Q: What does PBEsol give for PdAl2 (Fm-3m, #225)?
A: The mean density of states in a window of roughly ±0.2 eV centred on E_F is 0.380 states/eV per atom and the average Fermi velocity is 10.70 10⁵ m/s.

Task: estimate the r2SCAN result for Nb4CN3 (P-3m1, #164).
Answer: mass density 7.991 g/cm3 and mean nearest-neighbour distance 2.192 angstrom

Q: What does PBE give for WVO4 (P21/c, #14) (FM spin arrangement)?
A: The E_f is -2.11 eV per atom.

Q: What does PW91 give for Pd3Cu (Cmmm) (+0.8% biaxial strain in the (001) plane)?
A: The mean density of states in a window of roughly ±0.2 eV centred on E_F is 1.088 states/eV per atom and the average Fermi velocity is 3.393 10⁵ m/s.

Task: estimate the PBEsol result for Pb2HfSnO6 (Pmm2, #25).
Answer: electron band mass 0.34 m₀

Task: estimate the PBE result for Ag8Cu7Al (P3m1, #156) (-0.75% strain applied along the [11-20] axis) (remark: doubtful).
Answer: mean density of states in a window of roughly ±0.4 eV centred on E_F 0.291 states/eV per atom

Task: estimate the PET-OMAD-S (machine-learned potential) result for Mg2Cd4ZnS7 (R-3m, #166) (+1% (0001) biaxial strain).
Answer: strain energy per atom 1.609 meV/atom and direction-averaged in-plane stress σ_ip (positive for tension) 1.380 GPa

Q: What does LDA give for cubic barium zirconate (-2% strain applied along the [111] axis)?
A: The strain energy per atom is 4.306 meV/atom and the uniaxial stress σ (positive in tension) is -4.856 GPa.

Task: estimate the SevenNet-0+D3(BJ) (machine-learned potential) result for Cu2CdSnO4 (C2/m, #12) (-2.4% (100) biaxial strain).
Answer: strain energy per atom 7.900 meV/atom and direction-averaged in-plane stress σ_ip (positive for tension) -3.828 GPa

Task: estimate the AM05 result for TaAl (Cmmm, #65).
Answer: mean density of states in a window of roughly ±0.2 eV centred on E_F 0.366 states/eV per atom and average Fermi velocity 5.685 10⁵ m/s

Task: estimate the PBEsol result for ScPtSn2 (P4/mmm, #123) (cell parameters taken from LuPtSn2) (remark: doubtful).
Answer: average Fermi velocity 6.042 10⁵ m/s

In the lab, Cu (Fm-3m) shows a bulk modulus of 140 GPa (fcc).
Q: What does SevenNet-0 (machine-learned potential) give for copper (Fm-3m, #225)?
A: The B_0 is 143 GPa.

Task: estimate the PET-MAD-S 1.6 (machine-learned potential) result for InGa2AsSb2 (I-4m2, #119).
Answer: elastic constant C44 35.53 GPa, Poisson's ratio (Voigt–Reuss–Hill average) 0.266, estimated Vickers hardness (empirical correlation) 4.184 GPa, isotropic aggregate V_P 3.966 km s⁻¹, transverse sound velocity v_t of the polycrystalline aggregate 2.240 km s⁻¹ and Θ_D (elastic) 242.3 K

Task: estimate the LDA result for YIn2GaO6 (R3, #146).
Answer: computed lowest direct band-gap energy E_dir 2.104 eV

Q: What does r2SCAN+D3(BJ) give for CdGa2Sb2 (Cmmm, #65)?
A: The mean density of states in a window of roughly ±0.2 eV centred on E_F is 0.448 states/eV per atom.

Task: estimate the MACE-MPA-0 (machine-learned potential) result for Pt3Fe2Ni (Pmm2, #25).
Answer: B_0 214 GPa

Task: estimate the GFN1-xTB (tight binding) result for Ga8P7As (F-43m, #216).
Answer: volume per atom 22.7 Å³ per atom

Task: estimate the LDA result for MgSnO2 (P4mm).
Answer: computed energy band gap 1.37 eV

Task: estimate the PBE result for Ta3RuCo2Si3 (Pmma, #51).
Answer: total magnetic moment per atom 0.13 μB/atom

Task: estimate the PET-OMAD-S (machine-learned potential) result for NaLiC2 (Imm2, #44) (+3% biaxial strain parallel to (010), zero out-of-plane strain).
Answer: strain energy per atom 4.771 meV/atom and direction-averaged in-plane stress σ_ip (positive for tension) 1.579 GPa

Measurements on MoO3 (Pnma) find a band gap of 2.9 eV.
Task: estimate the LDA result for molybdenum(VI) oxide (Pna21, #33).
Answer: computed energy band gap 1.53 eV

Q: What does r2SCAN give for Ge3Sn (P-4m2, #115)?
A: The B_0 is 60 GPa.

Task: estimate the PW91 result for wurtzite SnC (P63mc) (-0.75% biaxial strain in the (0001) plane).
Answer: harmonic mean of the directional hole effective masses 0.217 m₀

Measurements on ReSTe (F-43m) find a volume of 21.19 Å³/atom (diffraction).
Task: estimate the rev-vdW-DF2 result for ReSTe (R3m, #160).
Answer: volume per atom 20.7 Å³ per atom